RPBE gives a 2D sheet of rhombohedral PbSiCTe (space group R3m) (1 layer) (remark: doubtful) an ionization energy of 4.31 eV.
r2SCAN predicts that the (001) surface plane of orthorhombic NiAl2 (space group Immm) (16.0 Å film) (remark: doubtful: it includes the strain energy of another functional's geometry) has a specific surface energy of 1.80 J m⁻².
r2SCAN predicts that the (010) surface plane of monoclinic PtNiGe2 (space group P21/c) (8.9 Å film) has a density of states within about 0.2 eV of the Fermi energy of 0.379 states/eV per atom.
PBEsol+D3(BJ) predicts that a neutral magnesium-on-zinc antisite (Mg_Zn) in rhombohedral ordered Mg0.5Zn0.5O (space group R3m) (28-atom cell, from the pure elements) has a defect formation energy of -2.35 eV.
revTPSS gives sulfur-site antimony (Sb_S) in sulvanite-type Cu3TaS4 (1 in 16) (remark: doubtful) a total magnetic moment per cell of 0.484 μ_B and a largest on-site spin moment of 0.063 μ_B.
PBEsol gives the (11-20) surface of InBP2 (space group R3m) (5.4 Å film) a mean nearest-neighbor separation of 2.071 angstrom, a slab thickness between the outermost nuclei of 4.342 angstrom and a minimum nearest-neighbour distance of 1.902 angstrom.
PBEsol gives PbSiGe2 (space group P3m1) a formation energy of 0.27 eV per atom.
HSE06 gives GeSi3 (space group R3m) (under +1.5% of biaxial strain in the (0001) plane ({111} on the underlying cubic axes)) a calculated maximum gap around the Fermi energy of 1.134 eV and a calculated E_gap (HOMO-LUMO) of 1.134 eV.
r2SCAN gives tin-site antimony (Sb_Sn) in orthorhombic ordered Sn0.5Si0.5O2 (space group Cmmm) (1 in 4) (remark: doubtful) a substitution energy E_sub of 2.54 eV.
HSE06+D3(BJ) gives K4Ag2AsP (space group Amm2) a calculated E_g of 1.81 eV.
As measured, bulk GaAs (F-43m) has a band gap of 1.5 eV (0 K). HSE06@PBE gives the (110) surface of zinc-blende GaAs (space group F-43m) (6.1 Å film) a calculated E_g of 0.90 eV.
PET-MAD-S 1.6 (machine-learned potential) gives selenium-site chlorine (Cl_Se) (site 2 of 6) in a sheet of ordered Zr0.75Hf0.25Se2 (1 in 24) a substitution energy E_sub of -0.74 eV.
PBE gives silicon-site antimony (Sb_Si) (next to 3 Ge and 1 Si) in monoclinic ordered Ge0.7Si0.3 (space group Cm) (1 in 9) (remark: doubtful: it includes the strain energy of another functional's geometry) a substitution energy E_sub of 0.91 eV.
PBEsol gives a neutral calcium vacancy (V_Ca) in hexagonal Laves phase CaMg2 (36-atom cell) a density of states within about 0.4 eV of the Fermi energy of 0.671 states/eV per atom.
PBEsol gives the (110) surface plane of tetragonal RhCuAl2 (space group P4/mmm) (8.4 Å film) a mean nearest-neighbor separation of 2.533 angstrom, a slab thickness between the outermost nuclei of 6.454 angstrom and a minimum nearest-neighbour distance of 2.471 angstrom.
Experimentally, Fe2P (P-62m) has a saturation moment per atom of 0.9567 μB (hexagonal Fe2P type, magnetisation). r2SCAN gives barringerite (Fe2P) a magnetic moment per atom of 1.05 μ_B/atom.
PBE predicts that trigonal ordered Cd0.5Zn0.5Se (space group P3m1) (remark: doubtful: it includes the strain energy of another functional's geometry) has a formation energy of -0.63 eV per atom.
PBE gives a sheet of Pb4S3O a CBM depth below vacuum of 2.93 eV.
PBEsol predicts that inverse perovskite LiBaH3 has an effective mass of electrons of 0.37 m_e.
MACE-MPA-0+D3(BJ) (machine-learned potential) predicts that a neutral In vacancy in YSc2InN4 (space group P4mm) (32-atom cell, from the pure elements) has a defect formation energy of 3.03 eV.
PBEsol gives monoclinic ordered Hf0.5Zr0.5H2 (space group C2/m) an average volume per atom of 8.7 Å³/atom.
PBE predicts that Au10SbAs (space group R32) (remark: doubtful: it includes the strain energy of another functional's geometry) has a mixing enthalpy with respect to R32 Au5Sb and R32 Au5As of 0.337 meV atom⁻¹.
HSE06@PBE predicts that the (110) surface plane of chalcopyrite AgGaS2 (8.2 Å film) has an ionization energy of 6.80 eV.
LDA gives trigonal SnSTe (space group P3m1) a density of states within about 0.4 eV of the Fermi energy of 0.355 states/eV per atom.
LDA gives a sheet of 1T-TaS2 (space group P-3m1) (4 layers) a cleavage energy E_cl of 0.32 J m⁻².
HSE06 gives a thin (110)-oriented layer of InAs (about 11 Å thick, with P for the outermost As) a calculated E_g of 1.31 eV.
PBEsol predicts that a neutral silicon vacancy (V_Si) (site 1 of 3) in trigonal MoSi3C4 (space group P3m1) (32-atom cell) has an avg. 1NN radial relaxation around the defect (+ outward, − inward) of 0.196 angstrom and a maximum host-atom displacement Δr_max of 0.245 angstrom.
PBE+D3(BJ) predicts that Sb substituting for Se (next to 3 Hf) in HfZrS3Se (space group P3m1) (1 in 6) (remark: doubtful: the moment doesn't fit the electron count, so bands are partly filled on this k-mesh) has a total magnetic moment per cell of 0.750 μ_B and a largest on-site spin moment of 0.140 μ_B.
vdW-DF-cx predicts that the (100) surface plane of tetragonal ZrGa3 (space group I4/mmm) (3.9 Å film) has a density of states within about 0.2 eV of the Fermi energy of 0.750 states/eV per atom.
PBEsol gives silicon-site phosphorus (P_Si) (next to 1 Si and 3 Sn) in trigonal ordered Si0.5Sn0.5 (space group P3m1) (1 in 12) a density of states within about 0.4 eV of the Fermi energy of 0.243 states/eV per atom.
Experimentally, SnO2 (P42/mnm) has a formation enthalpy of -138.8 kcal/mol (rutile). PBEsol gives rutile SnO2 (space group P42/mnm) (remark: doubtful: it includes the strain energy of another functional's geometry) a formation energy of -1.82 eV per atom.
MACE-MPA-0 (machine-learned potential) predicts that PdNiGeSi (space group Pmn21) has an average volume per atom of 14.3 Å³/atom.